{"formula": "AgMg", "sg": "#221", "xc": "LDA", "remark": "without LO-TO splitting", "highest-frequency Γ mode without LO–TO splitting [cm⁻¹]": 216}
{"formula": "Cu2AuCl3", "sg": "#164", "xc": "PBE", "remark": "doubtful", "DOS near E_F (about ±0.2 eV) [states/eV per atom]": 0.203}
{"formula": "Sn2WMoS8", "sg": "Pmm2", "case": "+1.5% uniaxial strain along [100]", "xc": "PBE+D3(BJ)", "DOS near E_F (about ±0.4 eV) [states/eV per atom]": 0.316, "strain energy [meV/atom]": 1.450, "uniaxial tensile stress (negative in compression) [GPa]": 1.728}
{"formula": "TaZrN2", "sg": "P3m1", "case": "at 1.5 GPa", "xc": "optB88-vdW", "cell volume per atom [Å³ per atom]": 14}
{"formula": "α-nickel(II) sulfide", "case": "-1.2% biaxial strain in the (11-20) plane", "xc": "PBEsol", "DOS near E_F (about ±0.2 eV) [states/eV per atom]": 0.610, "strain energy [meV/atom]": 1.931, "⟨σ_∥⟩ (tension positive) [GPa]": -2.032}
{"formula": "Sr2TiFeO6", "sg": "#123", "xc": "PBEsol", "remark": "without LO-TO splitting", "highest-frequency Γ mode without LO–TO splitting [cm⁻¹]": 709}
{"formula": "β-silicon nitride", "sg": "#176", "case": "-1% biaxial strain in the (10-10) plane", "xc": "GFN1-xTB (tight binding)", "m_e* [m₀]": 1.24, "measured": "Si3N4 (amorphous): electron mass = 0.5 m_e (film, approximate value)"}
{"formula": "Mo2Ir", "sg": "#225", "xc": "PBE", "remark": "doubtful: it includes the strain energy of another functional's geometry", "E_form [eV atom⁻¹]": 0.6}
{"formula": "NiCuAl2", "sg": "#123", "case": "on the lattice of RuCuAl2", "xc": "LDA", "total magnetic moment per atom [μB/atom]": 0.0}
{"formula": "K2As4S7", "sg": "#15", "xc": "PBEsol", "remark": "doubtful", "orientationally averaged effective hole mass (harmonic average) [m₀]": 2.589}
{"formula": "SrMg2CO", "sg": "#156", "xc": "PBE", "remark": "doubtful: it includes the strain energy of another functional's geometry", "E_form [eV atom⁻¹]": -0.6}
{"formula": "GaP (gallium phosphide)", "case": "+1.6% biaxial strain in the (001) plane", "xc": "GFN1-xTB (tight binding)", "cell volume per atom [Å³ per atom]": 23, "measured": "unstrained GaP (F-43m): volume = 20.24 Å³/atom (diffraction)"}
{"formula": "PbSrRu2O6", "sg": "#99", "xc": "SevenNet-0 (machine-learned potential)", "frequency of the lowest Γ-point optical mode (negative values denote imaginary frequencies) [cm⁻¹]": -93.08}
{"formula": "gamma-copper(I) iodide", "xc": "GFN1-xTB (tight binding)", "cell volume per atom [Å³ per atom]": 30, "measured": "volume = 27.74 Å³/atom (diffraction)"}
{"formula": "1T-hafnium diselenide", "sg": "#164", "xc": "optB88-vdW", "computed minimum direct band gap [eV]": 1.538, "measured": "smallest direct gap = 2.02 eV (1T, reflectivity)"}
{"formula": "Ca2TiVO6", "sg": "#123", "case": "at 3 GPa", "xc": "PBEsol", "change in cell volume [%]": -1.478}
{"formula": "Y2ScInN4", "sg": "#47", "xc": "PBEsol", "m_e* [m₀]": 0.19}
{"formula": "NbTi2VSi4", "sg": "Pmmm", "xc": "PET-OMAD-S (machine-learned potential)", "cell volume per atom [Å³ per atom]": 14}
{"formula": "MoC", "sg": "P63/mmc", "xc": "SCAN", "DOS near E_F (about ±0.2 eV) [states/eV per atom]": 0.303}
{"formula": "ordered Cd0.5Hg0.5Te", "sg": "#26", "xc": "PET-OMAD-S (machine-learned potential)", "cell volume per atom [Å³ per atom]": 34}
{"formula": "Mg2ZnS3", "sg": "P-3m1", "xc": "SevenNet-0 (machine-learned potential)", "E_form [eV atom⁻¹]": -1.1}
{"formula": "WMoP2Br2", "sg": "#187", "xc": "PBE", "DOS near E_F (about ±0.2 eV) [states/eV per atom]": 0.984}
{"formula": "InGaO3", "sg": "#194", "case": "-1.6% biaxial strain in the (0001) plane", "xc": "LDA", "m_e* [m₀]": 0.22}
{"formula": "SnGeSeS3", "sg": "#1", "xc": "PET-MAD-S 1.6 (machine-learned potential)", "cell volume per atom [Å³ per atom]": 27}